DFT results

We ran WC on ordered SnS₀.₅Se₀.₅ (P4/mmm, tetragonal) (+0.8% strain applied along the [100] axis) and found that its mean atomic volume is 26 A^3/atom.

We ran PBEsol on LaMnSi₂ (P4/mmm, tetragonal) and found that its mean atomic volume is 16 A^3/atom. Measurements on LaMnSi2 (Cmcm) find a volume of 18.86 Å³/atom (293 K, diffraction).

When Ta₂VN₃ (P-6, hexagonal) (-2.25% equibiaxial strain in (0001)) is calculated with LDA, the mean atomic volume is 10 A^3/atom.

We ran vdW-DF-cx+U on ordered Cd₀.₅Zn₀.₅O (R3m, rhombohedral) and found that its mean atomic volume is 13 A^3/atom.

We ran PET-OMat-S (machine-learned potential) on LaSc₂FeO₆ (R3, rhombohedral) and found that its mean atomic volume is 13 A^3/atom.

When zirconium germanate (ZrGeO₄) (Pmn2₁, orthorhombic) is calculated with SevenNet-0+D3(BJ) (machine-learned potential), the mean atomic volume is 11 A^3/atom. In the lab, ZrGeO4 (I41/a) shows a volume of 10.41 Å³/atom (diffraction).

We ran EAM (force field) on Zr₄Mo₅Fe₃ (C2/m, monoclinic) (-1% strain applied along the [010] axis) and found that its mean atomic volume is 16 A^3/atom.

When GaAl₂BAs₄ (Cm, monoclinic) is calculated with SevenNet-l3i5 (machine-learned potential), the mean atomic volume is 21 A^3/atom.

We ran MACE-MPA-0 (machine-learned potential) on Si₂CO₆ (C2, monoclinic) (pressure: 5 GPa) and found that its mean atomic volume is 10 A^3/atom.

When Pt2HgSe3 (P-3m1) is calculated with MACE-MPA-0 (machine-learned potential), the mean atomic volume is 23 A^3/atom. In experiments on Pt2HgSe3 (C2/m), the volume is 23.82 Å³/atom (diffraction).

We ran SevenNet-l3i5 (machine-learned potential) on ordered Mg₀.₆Zn₀.₄S₀.₆Se₀.₄ (R3m, rhombohedral) and found that its mean atomic volume is 23 A^3/atom.

We ran PBE on ordered Na₀.₅Li₀.₅TaO₃ (R32, rhombohedral) (+1.5% strain applied along the [1-100] axis) and found that its mean atomic volume is 12 A^3/atom.